Calculated properties

With GGA-PBEsol, we obtain for InB3N4 (P-43m) a CBM effective mass of 0.93 m_e.
Experiment gives Al (Fm-3m) at ambient pressure a Young's modulus of 70 GPa (bulk), a C11 of 108.2 GPa (single crystal, 293 K, isothermal), a C44 of 28.2 GPa (300 K) and a Poisson's ratio of 0.34. Experiment gives Al (fcc, Fm-3m) at ambient pressure a shear modulus of 26.2 GPa (99.996 mass% purity) and a C12 of 62 GPa. Calculations on Al (pressurized to 3 GPa) with PET-OMAD-S (machine-learned potential) yield a Voigt–Reuss–Hill shear modulus of 42.23 GPa, a modulus of elasticity (Hill average) of 109.7 GPa, an elastic stiffness constant C11 of 137.7 GPa, an elastic stiffness constant C12 of 67.71 GPa, an elastic stiffness constant C44 of 47.87 GPa and a Poisson's ratio from the Hill-averaged bulk and shear moduli of 0.299.
Calculations on C1 Hf2 P1 (P-3m1, trigonal) with r²SCAN yield a bulk modulus of 182 GPa.
In experiments on unstrained V (Im-3m), the plasma energy is 5.29 eV (from infrared Drude fit, optical) and the plasma energy is 5.16 eV (Drude fit by eye to infrared optical constants). With GGA-PBE, we obtain for V (Im-3m) (+0.5% uniaxial strain along [001]) an electronic DOS in a window of about ±0.2 eV centered on the Fermi energy of 1.800 states/eV per atom, a Fermi-surface average of vF of 3.888 10⁵ m/s, a Drude ħω_p (rms average over x, y and z) of 8.041 eV, an intraband plasma energy for polarisation parallel to the basal plane of 8.060 eV, an ωp ∥ c of 8.002 eV and an orientation-averaged ρλ product of 3.510 10⁻¹⁶ Ω m².
Calculations on brucite MgH2O2 (under +1.2% shear between [11-20] and [1-100]) with r²SCAN+D3(BJ) yield an average nearest-neighbour interatomic distance of 1.185 Å, a shortest H nearest-neighbour distance of 0.963 Å and a longest H–X distance (X = first-shell neighbor) of 0.963 Å.
Calculations on Al2 Pt1 Rh1 (P4/mmm, tetragonal) with LDA yield an electronic DOS in a window of about ±0.2 eV centered on the Fermi energy of 0.393 states/eV per atom and a Fermi-surface average of vF of 5.989 10⁵ m/s.
With PET-OMAD-S (machine-learned potential), we obtain for B2 LiMg a ΔHf of -0.1 eV atom⁻¹.
Calculations on Ti4C3N (Pm-3m) with PET-OMAD-S (machine-learned potential) yield a mean atomic volume of 10 A^3/atom.
With optB88-vdW, we obtain for ScAu (Pm-3m) an electronic DOS in a window of about ±0.2 eV centered on the Fermi energy of 0.759 states/eV per atom and a Fermi-surface average of vF of 5.051 10⁵ m/s.
Experimentally, SnO2 (P42/mnm) at ambient pressure has a band gap of 3.6 eV (300 K, optical). Calculations on cassiterite (SnO2) (pressurized to 4 GPa) with GGA-PBE yield a calculated band gap of 1.2 eV.
When Au1 Ge1 Sc1 (P63mc) is measured, the volume is 18.34 Å³/atom (diffraction). Calculations on Au1 Ge1 Sc1 (P6_3mc, hexagonal) with GGA-PBE yield a mean atomic volume of 19 A^3/atom.
With GGA-PBE, we obtain for C1 N2 Ti1 V2 (P-6m2, hexagonal) (using the TiW2CN2 cell parameters) an electronic DOS in a window of about ±0.2 eV centered on the Fermi energy of 0.582 states/eV per atom, a spin polarisation in the vicinity of the Fermi level of -33.51 % and a maximum atom-resolved spin moment of 0.614 μ_B.